{"compound": "WMoTe4", "space_group": "P-6m2", "method": "HSE06@PBE", "calculated widest gap near the Fermi level [eV]": 1.153, "calculated gap between filled and empty levels [eV]": 1.153}
{"compound": "Ca2ZnN2", "space_group": "I4/mmm", "system": "V_{N}^{0}, 25-atom supercell", "method": "GGA-PBEsol", "remark": "doubtful: the moment doesn't fit the electron count, so bands are partly filled on this k-mesh", "calculated widest gap near the Fermi level [eV]": 0.711, "calculated gap between filled and empty levels [eV]": 0.000, "measured": "undoped Ca2ZnN2 (crystalline Ca2ZnN2, I4/mmm): band gap = 1.6 eV (powder)"}